- beta1-Cu3Al (Fm-3m), ε_[001] = -1%, uniaxial: EAM (force field) mean atomic volume 13.2 A^3/atom
- strontium tin oxide (SrSnO3) (R-3c): hybrid DFT (HSE06) mean atomic volume 13.2 A^3/atom; vs experiment: SrSnO3 (Pnma): volume = 13.07 Å³/atom (diffraction)
- RuAu (P-3m1): BEEF-vdW mean atomic volume 16.3 A^3/atom
- B4P3Sb (Amm2): DFT (r2SCAN) mean atomic volume 13.2 A^3/atom
- ordered Ga0.8Al0.2As0.6Sb0.4 (R3m), (10-10) biaxial strain, ε = +2.4%: GAM mean atomic volume 28.3 A^3/atom
- Al2PAsO8 (Cmmm): PET-MAD-S 1.6 (machine-learned potential) mean atomic volume 8.5 A^3/atom
- ordered Mg0.8Hg0.2S0.4Se0.6 (R3m): BEEF-vdW mean atomic volume 26.3 A^3/atom
- La4Pb3GeO4 (I4mm): DFT-PBEsol mean atomic volume 22.8 A^3/atom
- Na2LiSb (P6_3/mmc): DFT-PBEsol mean atomic volume 25.5 A^3/atom
- Ru2GeSn (P4/mmm): SCAN+rVV10 mean atomic volume 14.8 A^3/atom
- Ga4AlN2As3 (R3m), +0.5% biaxial strain in the (0001) plane: PET-OMat-S (machine-learned potential) mean atomic volume 18.7 A^3/atom
- ordered CsRb0.5K0.5ClF (P2/m): DFT (r2SCAN) mean atomic volume 32.6 A^3/atom
- ScYAlN3 (P-3m1): r2SCAN+SOC mean atomic volume 11.4 A^3/atom
- Na2PbOTe (P4/mmm): DFT (r2SCAN) mean atomic volume 22.1 A^3/atom
- rhombohedral elemental bismuth: DFT (LDA) mean atomic volume 33.5 A^3/atom; vs experiment: volume = 35.38 Å³/atom (diffraction)
- Ba6ZrO8 (Fm-3m): DFT (r2SCAN) mean atomic volume 20.9 A^3/atom